First-principles data

compound; symmetry; theory; result; experiment
Am1 F6 Li1 Ni1; #163; HSE06; calculated direct band gap 3.66 eV; -
O1 Sb2 Se2; #12; GW (G0W0 from r2SCAN); "calculated direct band gap 1.70 eV; quasiparticle renormalization factor Z at the VBM 0.76; QP weight at the CBM 0.78; calculated band gap with SOC 1.54 eV; calculated minimum vertical band gap in the presence of SOC 1.64 eV"; -
Sr3Fe2IrO9; C2/m; HSE06; calculated direct band gap 1.08 eV; -
As4 Ba3 Sn2; #14; HSE06; "calculated direct band gap 1.38 eV; calculated band gap with SOC 1.27 eV"; -
Ba3 Bi4 Sc2; #12; HSE06; "calculated direct band gap 0.90 eV; calculated band gap with SOC 0.42 eV; calculated minimum vertical band gap in the presence of SOC 0.78 eV"; -
VO; Pmmn; GW (G0W0 from r2SCAN); "calculated direct band gap 2.69 eV; calculated band gap with SOC 2.34 eV; quasiparticle renormalization factor Z at the VBM 0.69; QP weight at the CBM 0.78"; -
Ca1 O6 Os1 Ra1; #149; HSE06; "calculated direct band gap 2.39 eV; calculated band gap with SOC 2.28 eV; calculated minimum vertical band gap in the presence of SOC 2.28 eV"; -
alpha-PtO2; #164; GW (G0W0 from r2SCAN); "calculated direct band gap 3.35 eV; quasiparticle renormalization factor Z at the VBM 0.74; QP weight at the CBM 0.76; calculated band gap with SOC 2.79 eV; calculated minimum vertical band gap in the presence of SOC 3.32 eV"; PtO2 (P-3m1): band gap 1.3 eV (film, optical)
Ca1 Ir2 P2; #154; r2SCAN; "calculated direct band gap 0.48 eV; calculated band gap with SOC 0.33 eV"; -
Ce2 Cs2 O5; #12; r2SCAN; calculated direct band gap 2.30 eV; -
Ca3 Na2 Pa1 Se6; #12; r2SCAN+rVV10; "calculated direct band gap 0.96 eV; calculated band gap with SOC 0.79 eV"; -
Se3 Sr2; #15; HSE06; "calculated direct band gap 2.59 eV; calculated band gap with SOC 2.47 eV"; -